First-principles data

monoclinic Ge1 N2 O1 Si1 in Cc; DFT-PBE; volume: 13.2 Å³ per atom
tetragonal Al1 B2 In1 N4 in P-4m2; MACE-MPA-0 (machine-learned potential); volume: 9.1 Å³ per atom
orthorhombic Br1 Cl3 K4 in Pmmm; MACE-MPA-0 (machine-learned potential); lowest optical phonon at the zone centre (negative if imaginary): 31.11 cm⁻¹
NiAg in R-3m; DFT-PBEsol; bulk modulus: 162 GPa
orthorhombic Co1 Ni2 Pt1 in Pmmm; DFT (r2SCAN); density of states within about 0.2 eV of the Fermi level: 0.950 states/eV per atom; mean Fermi velocity: 3.178 10⁵ m/s; spin polarisation near the Fermi level: -66.58 %; largest spin moment on one atom: 2.012 μB
monoclinic Nb2 Se3 in P21/m, +2.4% axial strain in the [100] direction; GFN1-xTB (tight binding); volume: 18.4 Å³ per atom; vs observed: unstrained Nb2 Se3 (P21/m): volume 20.02 Å³/atom (diffraction)
Ge1 Sb2 Se1 Te3, ultrathin sheet, +2.4% in-plane uniaxial strain perpendicular to the shortest lattice vector; PBE0@PBE; calculated smallest direct gap: 1.407 eV
rock salt ZnO; GW (G₀W₀@PBE); calculated band gap: 1.87 eV; vs observed: ZnO (wurtzite, P63mc): band gap 3.2 eV
rhombohedral Al2 Mg1 O6 Sn1 in R32, external pressure of 12 GPa; SCAN; electron effective mass: 0.38 electron masses
rock salt PbTe, -0.75% axial strain in the [111] direction; DFT-PBE; lowest optical phonon at the zone centre (negative if imaginary): 24.51 cm⁻¹
HfSeTe, sheet, +3% biaxial strain in its plane; DFT-PBEsol; mean distance to the nearest neighbour: 2.743 Å; height between the outermost atoms: 3.233 Å; shortest distance from Se to its first shell of neighbours: 2.669 Å; longest distance from Se to its first shell of neighbours: 2.669 Å
WMoO6, sheet, +2.4% uniaxial strain along a shortest lattice vector; PW91 (remark: doubtful); ionization energy: 7.92 eV
tetragonal Cd1 Cu2 Hf1 O4 in P4mm; DFT-PBE; density of states within about 0.2 eV of the Fermi level: 0.200 states/eV per atom
monoclinic Mo1 O4 W1 in Cm, external pressure of 3 GPa; rev-vdW-DF2; hole mass (harmonic mean over directions): 0.429 m_e
monoclinic Ag5 Cu1 Sn2 in Pm, +2% [010] uniaxial strain, lateral dimensions fixed; DFT-PBE; density of states within about 0.4 eV of the Fermi level: 0.271 states/eV per atom
monoclinic Al2 As5 Ga4 P1 in Cm; PW91; electron effective mass: 0.06 electron masses
trigonal Ga1 H1 Pb1 Sn1 in P3m1; PW91; mean Fermi velocity: 5.660 10⁵ m/s
orthorhombic Co2 Ge1 in Pnma; DFT-PBE; longest distance from Co to its first shell of neighbours: 2.755 Å
GeSiO4 in Cmmm, +0.5% uniaxial strain along [100]; GW (G₀W₀@PBE); calculated smallest direct gap: 5.017 eV
cubic CsPbBr3 in Pm-3m, -2.4% axial strain in the [111] direction; SevenNet-l3i5 (machine-learned potential); volume: 43.2 Å³ per atom; vs observed: unstrained CsPbBr3 (Pm-3m): volume 40.45 Å³/atom (diffraction)
tetragonal Hf1 O6 Sr2 Ti1 in I4/m, -1% isotropic strain within the (001) plane; SevenNet-l3i5+D3(BJ) (machine-learned potential); energy relative to the unstrained cell: 2.405 meV/atom; mean in-plane stress, positive in tension: -2.999 GPa
cubic Ir1 Mo1 Si1 in F-43m, in the MoCoSi lattice; DFT (r2SCAN); lowest optical phonon at the zone centre (negative if imaginary): 332.1 cm⁻¹
cubic Fe in Fm-3m; DFT-PBEsol (remark: doubtful); magnetic moment: 0.39 μB per atom; vs observed: Fe (bcc, Im-3m): saturation moment per atom 2.2 μB (0 K)
orthorhombic Mn1 Mo1 O4 in Cmmm; RPBE (remark: doubtful); formation energy: -1.82 eV per atom; vs observed: Mn1 Mo1 O4 (C2/m): formation enthalpy -284.8 kcal/mol (298 K, solution calorimetry)